Calculated properties

## Zr4NiCu in P4/mmm
PBEsol results
remark: without LO-TO splitting
maximum zone-center phonon frequency (no LO-TO splitting): 223 cm⁻¹

## SrCd2O3 in Immm
r²SCAN results
electron band mass: 0.23 m_0

## LiSrAs in P4/nmm
PBEsol results
electron band mass: 0.18 m_0

## ordered In0.625Ga0.375Sb in R3m
PBEsol results
C44: 20.50 GPa
Poisson's ratio (Voigt–Reuss–Hill average): 0.286
Vickers hardness (empirical model): 3.388 GPa
polycrystalline longitudinal sound velocity: 3.647 km/s
shear sound speed (polycrystalline): 1.995 km/s
ΘD (elastic): 207.9 K

## Rh2Cd3In in Fmmm
HSE06 results
computed band-gap energy: 0.0 eV

## SrRhGe3 in I4mm
r²SCAN+SOC results
electronic density of states near the Fermi level (within about 0.2 eV): 0.343 states/eV per atom

## C15 TaV2 in Fd-3m, -1% [110] uniaxial strain
HISS results
volume: 15 Å^3/atom
observed: unstrained TaV2 (Fd-3m): volume = 15.29 Å³/atom (diffraction)

## SrHfIrAl in F-43m
PET-OMat-S (machine-learned potential) results
remark: without LO-TO splitting
maximum zone-center phonon frequency (no LO-TO splitting): 265 cm⁻¹

## HfTaNiSi3 in Amm2
HSE12s results
ΘD (elastic): 392.0 K

## ordered SrBr1.75Cl0.25 in P-43m
PBEsol+D3(BJ) results
remark: doubtful: it includes the strain energy of another functional's geometry
enthalpy of mixing ΔH_mix from the Fm-3m end members SrCl2 and SrBr2: 6.107 meV atom⁻¹

## CsRb2At3 in P-3m1
AM05 results
electron band mass: 0.30 m_0

## carbon dioxide in Ibam
LDA results
computed lowest direct band-gap energy E_dir: 6.122 eV

## BeCdSeTe in Pmm2, biaxially strained by +1.5% in the (100) plane
optPBE-vdW results
wavenumber of the lowest-lying optical phonon at the Brillouin zone centre (negative if imaginary): 63.01 cm⁻¹

## Ga2Al2N3As in Cmm2
HISS results
wavenumber of the lowest-lying optical phonon at the Brillouin zone centre (negative if imaginary): 149.2 cm⁻¹

## NbPt in P4/mmm, on the lattice of NbRh
PBEsol results
remark: without LO-TO splitting
maximum zone-center phonon frequency (no LO-TO splitting): 223 cm⁻¹

## CaNiRuSi2 in I-4m2, same cell size and shape as CaPdRuSi2
PBEsol results
electronic density of states near the Fermi level (within about 0.2 eV): 0.471 states/eV per atom

## ZrRuNiAl in F-43m
r²SCAN results
wavenumber of the lowest-lying optical phonon at the Brillouin zone centre (negative if imaginary): 174.0 cm⁻¹

## MnSi2 in P4/mmm
rVV10 results
net magnetization: 0.2 Bohr magnetons per atom

## Cs2KYCl6 in Fm-3m
HSE06 results
computed lowest direct band-gap energy E_dir: 6.541 eV

## Ti2Ru3Al in P4/mmm
r²SCAN results
ρλ along the c-axis: 10.06 10⁻¹⁶ Ω m²

## Hf2Pt2Se7Te in Pm
SG4 results
electronic density of states near the Fermi level (within about 0.4 eV): 0.214 states/eV per atom

## BaLaCuO4 in I4mm, biaxially strained by +2% in the (001) plane
HLE17 results
electronic density of states near the Fermi level (within about 0.2 eV): 0.272 states/eV per atom

## Cs3RbAu2AsP in Pm
r²SCAN+D3(BJ) results
electron band mass: 0.42 m_0

## Sc2RuIr in P4/mmm
SevenNet-0 (machine-learned potential) results
E_f: -0.9 eV atom⁻¹